SG4 predicts that CsLiSnBr₄Cl₂ [C2, No. 5] (-1% biaxial strain in the (001) plane) has a theoretical minimum vertical band gap of 2.342 eV. PET-OMAD-S (machine-learned potential) predicts that BaTiN₂ (barium titanium nitride) [P4/nmm, No. 129] has a lowest ω_opt(Γ) (< 0 if imaginary) of 107.9 cm-1. HSE predicts that Sc₄In₃N₇ (scandium indium nitride) [R3m, No. 160] (-4.5% uniaxial strain along [0001], other dimensions held) has a theoretical minimum vertical band gap of 2.620 eV. r²SCAN predicts that ReGa [P213] has an enthalpy of formation of 0.1 eV/atom. r2SCAN+D3(BJ)-ATM predicts that Mg₄Zn₂GeO₈ [I4/mmm, No. 139] has a CBM effective mass of 0.31 mₑ. WC predicts that LaPd3Au2 [P6/mmm] (remark: doubtful: it includes the strain energy of another functional's geometry) has an enthalpy of formation of -0.6 eV/atom. WC gives ordered HfSn₀.₅Si₀.₅O₄ [Cmm2, No. 35] a CBM effective mass of 0.47 mₑ. HISS predicts that LiCuInAlSe₄ [I4̄, No. 82] has an isotropic aggregate VS of 2.217 km s⁻¹ and an elastic Debye temperature θD of 257.1 K. r²SCAN predicts that intermetallic HfZr₂Ni [P4/mmm, No. 123] has a density of states N(E) averaged over approximately EF ± 0.2 eV of 0.925 states/eV per atom and a mean carrier speed at the Fermi energy of 3.036 10⁵ m/s. r²SCAN predicts that CaRhNiSi₂ (calcium rhodium nickel silicide) [I4̄m2, No. 119] (-1.2% uniaxial strain along [110]) has a ⟨ε⊥⟩ of 0.343 %. r²SCAN gives Li₃TaO₄ (lithium tantalum oxide) [I4̄2m, No. 121] (remark: without LO-TO splitting) a top zone-centre optical mode of 839 cm-1. rVV10 predicts that P [R3̄m, No. 166] (at 6 GPa) has a lowest ω_opt(Γ) (< 0 if imaginary) of 59.08 cm-1. r²SCAN gives 2H-ScCuO₂ (+2.25% shear strain between [0001] and [11-20]) a strain-induced change in total energy of 0.424 meV atom⁻¹ and a shear stress of 0.457 GPa. GGA-PBEsol gives HZnOF [Pnma, No. 62] (+1.5% shear strain between [100] and [010]) (remark: without LO-TO splitting) a top zone-centre optical mode of 3419 cm-1. GGA-PBEsol gives MgSnN₂ (magnesium tin nitride) [I4̄2d, No. 122] (-1% uniaxial strain along [100]) a theoretical energy band gap of 1.0 eV. As measured, unstrained MgSnN2 (alloy, Fm-3m) has a band gap of 2.3 eV. GGA-PBEsol predicts that ordered Ba₀.₅Sr₀.₅O [Pbcm, No. 57] (2 + 2 superlattice) has an orientation-averaged phonon thermal conductivity at 300 K of 3.346 W/(m K) and an isotropic average of the lattice thermal conductivity tensor at 300 K in the absence of isotopic disorder of 3.352 W/(m K).